1. Mn3Si4 (I4/mmm): MACE-MPA-0 (machine-learned potential) C44 30.91 GPa, Voigt-Reuss-Hill Poisson ratio ν_VRH 0.339, longitudinal wave speed cL in a polycrystal 6.218 km s⁻¹, isotropic aggregate VS 3.069 km s⁻¹, Debye temperature from elastic constants 460.9 K
2. (001)-oriented orthorhombic LiRuO3 surface (Pnma, No. 62), slab thickness = 7.5 Å: GGA-PBEsol work function φ 5.65 eV
3. MgHf4InN2 (P-6m2): PET-OMat-S (machine-learned potential) bulk modulus 119 GPa
4. (100)-oriented tetragonal YNbSn surface (P4/nmm, No. 129), slab thickness = 6.2 Å: GGA-PBEsol work function φ 3.71 eV
5. triclinic Ta7Mo (P-1, No. 2), neutral Ta_Mo, supercell size: 32 atoms: HSE12s mean density of states in a window of roughly ±0.4 eV centred on EF 1.030 states/eV per atom
6. cubic PdAl (P213, No. 198), Zn_Pd, 1 out of 16: GGA-PBEsol mean density of states in a window of roughly ±0.4 eV centred on EF 0.167 states/eV per atom
7. triclinic CsCl2 (P-1, No. 2), neutral O_i, supercell size: 30 atoms: HISS (remark: doubtful: the step to a band edge, which was taken from another method's bands, may not hold here) calculated width of the largest electronic gap close to EF 4.075 eV, calculated energy separation between the highest filled and lowest empty states 4.075 eV
8. tetragonal cadmium indium oxide (I41/amd, No. 141), Ru_In, 1 out of 8: r²SCAN (remark: doubtful: the moment doesn't fit the electron count, so bands are partly filled on this k-mesh) M_tot per cell 1.111 μ_B, largest local magnetic moment (spin contribution) 0.829 μ_B
9. tetragonal Ti5Ru4Al (P4/mmm, No. 123), neutral Va_Al, 40-atom supercell, referenced to the pure elements: HSE (remark: doubtful: it includes the strain energy of another functional's geometry) formation energy E_f 1.67 eV
10. (100)-oriented monoclinic thallium(I) hexafluoroantimonate surface (C2/m, No. 12), slab thickness = 3.8 Å: HSE12s E_vac − E_CBM 3.47 eV
11. Ta3Ir5 (Pbam): SevenNet-0 (machine-learned potential) bulk modulus 292 GPa
12. La3In2Ge, (10-10) film, about 9 Å thick (on the ordered crystal's own axes), with Al for the outermost In: HSE (remark: doubtful: this k-mesh is coarse for a metal) work function φ 2.83 eV
13. TiO (P-62m), Ni substituting for Ti (6-fold site), 1 in 18: GGA-PBEsol ΔE_sub 4.26 eV
14. LaZrTe3 (C2/m): r2SCAN+D3(BJ)-ATM mean density of states in a window of roughly ±0.4 eV centred on EF 0.524 states/eV per atom
15. orthorhombic NaH3O2 (Pbca, No. 61): HISS calculated minimum vertical band gap 7.257 eV
16. Mg6Bi2N (Fm-3m): r²SCAN formation enthalpy -0.38 eV atom⁻¹
17. orthorhombic ZrNbFe2P2 (Pmn21, No. 31): MACE-MPA-0 (machine-learned potential) polycrystalline shear modulus in the Voigt-Reuss-Hill approximation 113.9 GPa, Young's modulus E in the Hill approximation 295.8 GPa, highest Gamma-point phonon wavenumber of the calculated cell 402.3 cm⁻¹, ΔH_mix relative to ZrFeP (Pnma) and NbFeP (Pnma) 8.057 meV/atom, Voigt-Reuss-Hill Poisson ratio ν_VRH 0.298, longitudinal wave speed cL in a polycrystal 7.315 km s⁻¹
18. monoclinic Sr6ZnIn (C2/m, No. 12), neutral Va_Sr (12-fold site), supercell size: 32 atoms: GGA-PBEsol (remark: doubtful: the average over energy may be far from the value at the Fermi level itself, and can even change the other way) mean density of states in a window of roughly ±0.4 eV centred on EF 0.971 states/eV per atom
19. germanium(II) oxide, two-dimensional (2D) nanosheet: GGA-PBEsol ionization potential 5.72 eV
20. trigonal HfSn3S6Se2 (P3m1, No. 156), neutral Se_S (site 5 of 6), supercell size: 36 atoms: r2SCAN+rVV10 calculated width of the largest electronic gap close to EF 0.736 eV, calculated energy separation between the highest filled and lowest empty states 0.736 eV
21. (11-20)-oriented trigonal Ag4CuIn3 surface (P3m1, No. 156), slab thickness = 6.1 Å: r²SCAN E_surf 0.59 J m⁻²
22. rhombohedral Hf3NbCo8 (R3m, No. 160), neutral Co_Hf (next to 12 Co, 3 Hf and 1 Nb), supercell size: 36 atoms: GGA-PBEsol mean density of states in a window of roughly ±0.4 eV centred on EF 1.347 states/eV per atom, degree of spin polarisation around EF -21.00 %, M_tot per cell 10.1 μ_B, largest local magnetic moment (spin contribution) 1.009 μ_B
23. rhombohedral Rb3K2CuAs2 (R-3m, No. 166): optB88-vdW calculated band gap 0.73 eV
24. tetragonal Ca4Pd3Sb8 (P-4m2, No. 115), Au_Pd (site 2 of 3), 1 out of 6: PET-OMat-S (machine-learned potential) ΔE_sub 0.63 eV
25. AsS2, neutral As_S (next to 1 S) in a sheet, 30-atom cell, S-rich growth conditions: PET-OMat-S (machine-learned potential) (remark: doubtful: it relaxed to a cell whose proportions differ from the given one's by over 8%) formation energy E_f 0.90 eV
26. orthorhombic CsKTe3 (Cmc21, No. 36): HSE formation enthalpy -0.82 eV atom⁻¹
27. tetragonal calcium tungsten oxide (I41/a, No. 88): SOGGA volume 12.8 Å³/atom; vs lab value: volume 13.03 Å³/atom (diffraction)
28. CuInGa4O8 (F-43m), neutral Ga vacancy, 28-atom cell, from the pure elements: DFT-LDA (remark: doubtful: it includes the strain energy of another functional's geometry) formation energy E_f 5.90 eV
29. Ta2AlC MAX phase, Co_Ta, 1 out of 16: GGA-PBEsol mean density of states in a window of roughly ±0.4 eV centred on EF 0.387 states/eV per atom
30. hexagonal Ba2PbBr3I3 (P-62m, No. 189): PET-OMat-S+D3(BJ) (machine-learned potential) C44 18.61 GPa, highest Gamma-point phonon wavenumber of the calculated cell 130.2 cm⁻¹, Voigt-Reuss-Hill Poisson ratio ν_VRH 0.292, longitudinal wave speed cL in a polycrystal 2.956 km s⁻¹, isotropic aggregate VS 1.603 km s⁻¹, Debye temperature from elastic constants 162.9 K
31. cubic V3Co (Pm-3n, No. 223), Bi_V, 1 out of 24: GGA-PBEsol ΔE_sub 2.16 eV
32. (110)-oriented monoclinic Rb3As2 surface (C2/c, No. 15), slab thickness = 18.9 Å: GGA-PBEsol mean density of states in a window of roughly ±0.2 eV centred on EF 0.929 states/eV per atom